DFT results

We ran r²SCAN on HfTe (space group I41md) and found that its volume is 23 Å³ per atom. We ran r2SCAN+D3(BJ) on C10H6Ga2F4N4 (space group No. 12) ([001] axis strained uniaxially by -1.5%) and found that its volume is 12 Å³ per atom. We ran N12 on In4Al2NAs5 (space group No. 156) and found that its volume is 24 Å³ per atom. When Ag2MnSO6 (space group No. 146) is calculated with GGA-PBEsol, the volume is 11 Å³ per atom. When Mn3CoNi4 intermetallic (space group No. 123) is calculated with GGA-PBEsol, the volume is 10 Å³ per atom. We ran r²SCAN on TiPdNiAl intermetallic (space group No. 187) ((10-10) in-plane biaxial strain of -2%) and found that its volume is 14 Å³ per atom. When BaVAsO6 (space group No. 162) is calculated with MS0, the volume is 14 Å³ per atom. We ran PET-OMat-S (machine-learned potential) on Hf2Ni3CuGa2 (space group P3m1) (-0.75% uniaxial strain along [0001]) and found that its volume is 15 Å³ per atom. We ran r²SCAN on InAl5SbAs5 (space group No. 156) and found that its volume is 25 Å³ per atom. We ran r2SCAN+D3(BJ) on ordered Zr0.2Ti0.8Se2 (space group No. 164) and found that its volume is 23 Å³ per atom. When Cr3C2 (space group P4/mbm) is calculated with GGA-PBEsol (remark: doubtful: the cell's symmetry or starting geometry may have kept it from a lower structure), the volume is 8 Å³ per atom. When Cr3C2 (Pnma) is measured, the volume is 8.98 Å³/atom (diffraction). When iron tin fluoride (Fe7Sn7F34) (space group No. 12) is calculated with GGA-PBEsol (remark: not the ground state), the volume is 14 Å³ per atom. We ran PET-MAD-S 1.6 (machine-learned potential) on NaCuCdS2 (space group P3m1) and found that its volume is 20 Å³ per atom. When potassium silver platinum fluoride (KAgPtF6) (space group No. 149) ((0001) in-plane biaxial strain of +2%) is calculated with GGA-PBEsol, the volume is 18 Å³ per atom. We ran r²SCAN on cesium potassium phosphide (CsKP3) (space group No. 69) and found that its volume is 33 Å³ per atom. When IrMo4Al5 (space group P4/mmm) is calculated with HSEsol, the volume is 15 Å³ per atom.